First-principles data

| Formula | Symmetry | System | Functional | Remark | Result | experimental value |
|---|---|---|---|---|---|---|
| tetragonal Sc5Pt4In | P4/mmm, #123 | - | GGA-PBEsol | - | volume 18 Å³ per atom | - |
| Sr2CoVO6 | Fm-3m | - | HSE06 hybrid DFT | - | calculated band gap 2.6 eV | - |
| Ca2AgPt3 | R-3m | - | GGA-PBEsol | - | energy of formation -0.7 eV per atom | - |
| triclinic Sr2Te3 | P-1, #2 | same cell size and shape as Sr2Se3 | HSE06 hybrid DFT | - | calculated smallest direct gap 0.899 eV | - |
| wolframite-type gallium tantalate | P2/c, #13 | +1% biaxial strain parallel to (001) | HSE06 hybrid DFT | doubtful | hole mass (harmonic mean over directions) 1.322 m_e | - |
| triclinic TaNb2Si6 | P1, #1 | - | r2SCAN+rVV10 | - | energy of formation -0.5 eV per atom | - |
| MgWN2 | P63/mmc | +1% biaxial strain in the (0001) plane | MACE-MPA-0 (machine-learned potential) | - | volume 10 Å³ per atom | - |
| rhombohedral YAlCO | R-3m, #166 | - | r2SCAN meta-GGA | - | elastic constant C33 290.1 GPa; elastic constant C44 119.0 GPa; Poisson's ratio (Hill average) 0.219; longitudinal speed of sound in a polycrystal 8.402 km/s; transverse speed of sound in a polycrystal 5.043 km/s; elastic Debye temperature 700.1 K | - |
| rhombohedral TaNbRuCo3 | R3m, #160 | - | DFT-LDA | - | net moment 0.0 μB per atom | - |
| orthorhombic Nb2RuIrO8 | Imm2, #44 | +1.5% biaxial strain parallel to (001) | TM | - | volume 12 Å³ per atom | - |
| monoclinic Ni2Cu3Pt3Al2 | Pm, #6 | same cell size and shape as Ni2Cu3Ag3Al2 | TM | - | density of states within about 0.2 eV of the Fermi level 0.682 states/eV per atom; spin polarisation near the Fermi level -34.37 %; largest spin moment on one atom 0.683 μB | - |
| monoclinic Y4In2O | P21/m, #11 | - | SOGGA11 | doubtful: it includes the strain energy of another functional's geometry | energy of formation -1.2 eV per atom | - |
| Al4NP2Sb | P3m1 | on the lattice of Ga4NP2Sb | r2SCAN meta-GGA | - | mean distance to the nearest neighbour 2.239 Å; mean distance from the Al site to its first shell of neighbours 2.331 Å | - |
| cubic thallium hexachlorostannate (Tl2SnCl6) | Fm-3m, #225 | +1.5% biaxial strain parallel to (001) | HSE06@PBE | - | calculated band gap 3.4 eV | - |
| rhombohedral InGa6N4As3 | R3m, #160 | (0001) biaxial strain, ε_∥ = +1%, ε_⊥ = 0 | MACE-MPA-0 (machine-learned potential) | - | energy relative to the unstrained cell 1.800 meV/atom; mean in-plane stress, positive in tension 1.677 GPa | - |
| cubic NbRu2Li | Fm-3m, #225 | - | HSE06 hybrid DFT | - | density of states within about 0.2 eV of the Fermi level 0.530 states/eV per atom; mean Fermi velocity 5.548 10⁵ m/s | - |
| cubic Lu3TiO | Pm-3m, #221 | - | SevenNet-0 (machine-learned potential) | - | energy of formation -1.1 eV per atom | - |
| La4Y2C3Se3 | C2/m | - | optB88-vdW | - | calculated band gap 0.0 eV | - |
| Zr2PtNiSi4 | Cmc21 | Cmc21 order with 100% unlike pairs | r2SCAN meta-GGA | - | density 7.175 g/cm³; mean distance to the nearest neighbour 2.494 Å; lattice constant a 6.103 Å; lattice constant b 13.80 Å; lattice constant c 6.032 Å | - |
| rhombohedral YTaNi2Sn2 | R3m, #160 | - | MACE-MPA-0 (machine-learned potential) | - | lowest optical phonon at the zone centre (negative if imaginary) 89.47 cm⁻¹ | - |
| tetragonal Co4NiSi5 | P4/m, #83 | - | HISS | - | net moment 0.3 μB per atom | - |
| Ge6Se5Te | C2/m | - | r2SCAN meta-GGA | - | volume 24 Å³ per atom | - |
| LuScCu2O2Se2 | P4mm | -4.5% uniaxial strain along [110], other dimensions held | RS-DDH | - | calculated smallest direct gap 2.320 eV; median energy of the optical transitions 6.219 eV | - |
| delafossite YCuO2 | R-3m, #166 | - | RPA@r2SCAN | doubtful: it includes the strain energy of another functional's geometry | energy of formation -2.6 eV per atom | - |
| tetragonal Ti4Au3 | I4/mmm, #139 | - | MACE-MPA-0 (machine-learned potential) | - | shear modulus (Hill average) 58.54 GPa; Young's modulus (Hill average) 154.9 GPa; elastic constant C11 187.0 GPa; elastic constant C12 127.5 GPa; elastic constant C13 125.5 GPa; elastic constant C33 179.5 GPa | - |
| monoclinic Mg4CdHgZn2Se8 | Pm, #6 | - | r2SCAN meta-GGA | - | calculated band gap 1.4 eV | - |
| VAg8 | I4/mmm | on the lattice of VPt8 | DFT-LDA | - | net moment 0.3 μB per atom | - |
| cubic tetracobalt nitride (Co4N) | Pm-3m, #221 | - | DFT-LDA | - | density of states within about 0.2 eV of the Fermi level 1.317 states/eV per atom; spin polarisation near the Fermi level -74.81 %; largest spin moment on one atom 1.762 μB | Co4N (Pm-3m): ordered moment 1.43 μB (film, for Co, 300 K, XMCD) |
| Zr2VS4Te2 | Cm | - | r2SCAN+D3(BJ) | - | density of states within about 0.2 eV of the Fermi level 0.395 states/eV per atom; spin polarisation near the Fermi level 72.63 %; largest spin moment on one atom 1.473 μB | - |
| orthorhombic In2SnGeGa2Te6 | Amm2, #38 | - | GGA-PBEsol | - | volume 27 Å³ per atom | - |
| SrFe2Se4 | I4/m | +2.4% biaxial strain in the (001) plane | GGA-PBEsol | - | strain normal to the (001) plane -0.879 % | - |
| hexagonal krypton (Kr) | P63/mmc, #194 | - | rVV10 | - | mean electron mass 0.43 electron masses | Kr (solid, Fm-3m): electron mass 0.5 m_e (from Wannier series of methyl iodide impurity, impurity absorption spectra) |